Computed values

We ran PET-MAD-S 1.6 (machine-learned potential) on δ′-dititanium nitride and found that its volume is 13 Å³/atom. As measured, it has a volume of 12.58 Å³/atom (diffraction).
When monoclinic CuAl6 (C2/m) (pressure: 15 GPa) is calculated with r²SCAN, the volume is 13 Å³/atom.
We ran PET-OMat-S (machine-learned potential) on tetragonal Ta6VCrMn8 (I4/mmm) and found that its volume is 14 Å³/atom.
When triclinic Lu4Sc2CoO12 (P1) is calculated with MACE-MPA-0 (machine-learned potential), the volume is 12 Å³/atom.
When trigonal InAl3Sb3As (P3m1) ((11-20)-plane biaxial strain: +1%) is calculated with GGA-PBEsol, the volume is 29 Å³/atom.
We ran PET-OMat-S (machine-learned potential) on tetragonal In2S2Se (I4_1md) and found that its volume is 32 Å³/atom.
When CoPt4Ni3 (I4/mmm) (at 1.5 GPa) is calculated with TPSS, the volume is 13 Å³/atom.
We ran HSE on orthorhombic Ag2SnS2Te (Cmc2_1) and found that its volume is 28 Å³/atom.
When tetragonal RbAuF4 (rubidium tetrafluoroaurate(III)) (P4/mmm) is calculated with MACE-MPA-0 (machine-learned potential), the volume is 20 Å³/atom. As measured, RbAuF4 (I4/mcm) has a volume of 18.86 Å³/atom (diffraction).
When trigonal AuAgCo2In2 (P3m1) is calculated with PET-OMat-S (machine-learned potential), the volume is 17 Å³/atom.
We ran r2SCAN+rVV10 on tetragonal Ta4Pt5Pd (P4/mmm) and found that its volume is 16 Å³/atom.
We ran r²SCAN on hexagonal Hf4AuAsO2 (P-6m2) and found that its volume is 16 Å³/atom.